First-principles data

1. L10 NiFe (P4/mmm), +2.4% (001) biaxial strain: DFT (LDA) density of electronic states g(E) within roughly 0.2 eV on either side of the Fermi level 0.753 states/eV per atom, Fermi-surface average of vF 3.884 10⁵ m/s, spin polarisation of the electronic states near the Fermi level -40.03 %, maximum local spin moment 2.506 Bohr magnetons [experiment: unstrained NiFe (alloy, Fm-3m): ordered moment = 2.6 μB (for Fe, neutron diffuse scattering)]
2. YPt₃ (Pm3̄m), keeping the ScPt₃ lattice: DFT (LDA) density of electronic states g(E) within roughly 0.2 eV on either side of the Fermi level 0.605 states/eV per atom, Fermi-surface average of vF 4.489 10⁵ m/s